Calculated properties

We ran DFT (PBE) on Pd<sub>2</sub>GaAl<sub>2</sub> (#164) and found that its calculated band-gap energy is 0.0 eV. We ran r2SCAN meta-GGA on BaMgTi<sub>2</sub>O<sub>6</sub> (#146) and found that its calculated band-gap energy is 3.5 eV. When KAuS (Cmcm) (start: HSE06) is calculated with G0W0@HSE06 with spin-orbit coupling, the calculated band-gap energy is 3.7 eV. When Zn<sub>3</sub>SiAs<sub>2</sub>Se<sub>2</sub> (#115) is calculated with HSE06 hybrid DFT, the calculated band-gap energy is 1.3 eV. We ran r2SCANh on Ca<sub>2</sub>AlVO<sub>6</sub> (#14) and found that its calculated band-gap energy is 2.8 eV. When SrNb<sub>2</sub>S<sub>4</sub> (#44) is calculated with r2SCAN meta-GGA, the calculated band-gap energy is 0.6 eV. We ran r2SCAN meta-GGA on PtGe<sub>4</sub>S<sub>4</sub> (#82) and found that its calculated band-gap energy is 0.2 eV. When Ru<sub>3</sub>P<sub>2</sub> (#164) is calculated with r2SCAN meta-GGA, the calculated band-gap energy is 0.0 eV. We ran HSE06 hybrid DFT on Zn<sub>2</sub>TeI<sub>2</sub> (#119) and found that its calculated band-gap energy is 2.9 eV. When BiSbTeSe<sub>2</sub> (#11) is calculated with HSE06 hybrid DFT, the calculated band-gap energy is 0.9 eV. Measurements on BiSbTeSe2 (alloy, R-3m) find a band gap of 0.16 eV (300 K, onset of infrared transmittance). When Cs2SeBr6 (Fm-3m) is calculated with r2SCAN+rVV10, the calculated band-gap energy is 2.0 eV. When La<sub>2</sub>Rh<sub>3</sub> (#64) is calculated with r2SCAN meta-GGA, the calculated band-gap energy is 0.0 eV.